Computed values

Measurements on Sb2O5 (C2/c) find a volume of 11.37 Å³/atom (diffraction). When Sb2O5 (P21/c) is calculated with PBEsol, the volume is 11.5 Å³ per atom.
We ran r²SCAN on Mn2PI (P-6m2) (remark: not the ground state) and found that its density of states within about 0.2 eV of the Fermi level is 0.484 states/eV per atom, its mean Fermi velocity is 3.577 10⁵ m/s, its spin polarisation near the Fermi level is 10.59 % and its largest spin moment on one atom is 3.912 μB.
When intermetallic CaY6Au (P-6m2) is calculated with PBE, the density is 5.292 g/cm³, the mean distance to the nearest neighbour is 3.430 Å, the lattice constant a is 7.087 Å, the lattice constant c is 5.559 Å and the mean distance from the Au site to its 12 nearest neighbours is 3.481 Å.
When ordered In0.5Ga0.5N (P3m1) is calculated with LDA, the volume is 13.2 Å³ per atom.